{"compound": "trigonal In2S3", "space_group": "P-3m1, #164", "system": "ultrathin sheet, number of layers: 2", "method": "LDA (VWN)", "theoretical E_gap [eV]": 0.64, "experimental value": "In2S3 (γ, P-3m1): optical gap = 1.44 eV (300 K, Sb-doped, absorption)"}
{"compound": "(11-20) ordered Mg0.25Zn0.75O surface", "space_group": "P3m1, #156", "system": "4.9-Å-thick slab", "method": "PBEsol", "theoretical E_gap [eV]": 1.87, "experimental value": "Mg0.25Zn0.75O (alloy, P63mc): band gap = 3.83 eV (film, optical absorption)"}
{"compound": "VHfTe4", "space_group": "P2/m, #10", "system": "ultrathin sheet, number of layers: 2", "method": "r2SCAN", "theoretical E_gap [eV]": 0.00}
{"compound": "ordered Hf0.5Zr0.5Se2", "system": "ultrathin sheet", "method": "HSE06@PBE", "theoretical E_gap [eV]": 1.21}
{"compound": "BiSnSbSe4", "system": "ultrathin sheet", "method": "PBEsol", "remark": "doubtful: the gap is so narrow that the bands may be crossed or inverted", "theoretical E_gap [eV]": 0.06}
{"compound": "Sr4Hf2ZrTiO12", "space_group": "P4/m", "method": "PBEsol+U", "theoretical E_gap [eV]": 2.94}
{"compound": "(001) AlSc2As3 surface", "space_group": "Immm, #71", "system": "5.7-Å-thick slab", "method": "PBEsol", "theoretical E_gap [eV]": 0.00}
{"compound": "A-type Lu2O3", "space_group": "P-3m1", "system": "(0001) surface, 17.2 Å film", "method": "HSE06@PBE", "theoretical E_gap [eV]": 5.64, "experimental value": "bulk Lu2O3 (cubic, Ia-3): band gap = 5.8 eV"}
{"compound": "(100) GaIn2N3 surface", "space_group": "I-4m2, #119", "system": "3.4-Å-thick slab", "method": "PBE", "theoretical E_gap [eV]": 0.89}
{"compound": "ordered Ge0.5Si0.5O2", "space_group": "Cmmm, #65", "method": "PBE0@PBE", "theoretical E_gap [eV]": 6.01}
{"compound": "(010) NbTiO4 surface", "space_group": "Cmmm, #65", "system": "3.4-Å-thick slab", "method": "WC", "theoretical E_gap [eV]": 0.00}
{"compound": "chalcopyrite MgSiN2", "method": "r2SCAN", "theoretical E_gap [eV]": 4.05, "experimental value": "MgSiN2 (Pna21): band gap = 5.6 eV (X-ray emission and absorption)"}
{"compound": "(11-20) Zn2MgO3 surface", "space_group": "P3m1, #156", "system": "9.7-Å-thick slab", "method": "PBE", "theoretical E_gap [eV]": 1.64, "experimental value": "Zn2MgO3 (alloy, P63mc): band gap = 3.99 eV (film, optical transmission)"}
{"compound": "SnZnS2", "space_group": "R3m, #160", "system": "ultrathin sheet, number of layers: 4", "method": "PBE0@PBE", "theoretical E_gap [eV]": 2.14}
{"compound": "(010) MnNbP surface", "space_group": "Pnma, #62", "system": "3.6-Å-thick slab", "method": "LDA", "theoretical E_gap [eV]": 0.00}
{"compound": "(110) AlAgTe2 surface", "space_group": "I-42d, #122", "system": "6.6-Å-thick slab", "method": "HSE06@PBE", "theoretical E_gap [eV]": 1.20, "experimental value": "bulk AlAgTe2 (chalcopyrite, I-42d): band gap = 2.27 eV (direct)"}
{"compound": "(0001) NiFe2 surface", "space_group": "P-3m1, #164", "system": "9.8-Å-thick slab", "method": "PBE", "theoretical E_gap [eV]": 0.00}
{"compound": "Mo3Se5S", "system": "ultrathin sheet", "method": "GFN1-xTB (tight binding)", "theoretical E_gap [eV]": 1.30}
{"compound": "(100) ordered Zr0.5Ti0.5O2 surface", "space_group": "Pmn2_1, #31", "system": "3.9-Å-thick slab", "method": "HSE06", "theoretical E_gap [eV]": 5.94, "experimental value": "bulk Zr0.5Ti0.5O2 (alloy, Pbcn): band gap = 3.65 eV (diffuse reflectance at room temperature)"}
{"compound": "thortveitite-type In2Ge2O7", "space_group": "C2/m", "method": "GW (G0W0@PBEsol)", "theoretical E_gap [eV]": 4.04, "experimental value": "band gap = 4.43 eV"}
{"compound": "SrSbSe3", "space_group": "R-3, #148", "system": "ultrathin sheet, 1L nanosheet", "method": "PBE+D3(BJ)", "theoretical E_gap [eV]": 1.37}
{"compound": "K6Cl5Br", "space_group": "P2/m, #10", "method": "PBE+D3", "theoretical E_gap [eV]": 4.74}
{"compound": "(11-20) AlGaInSb3 surface", "space_group": "P3m1, #156", "system": "6.6-Å-thick slab", "method": "SCAN", "remark": "doubtful: the gap is so narrow that the bands may be crossed or inverted", "theoretical E_gap [eV]": 0.11}
{"compound": "ordered AlAs0.5P0.5", "space_group": "P-4m2, #115", "method": "PBEsol", "theoretical E_gap [eV]": 1.10}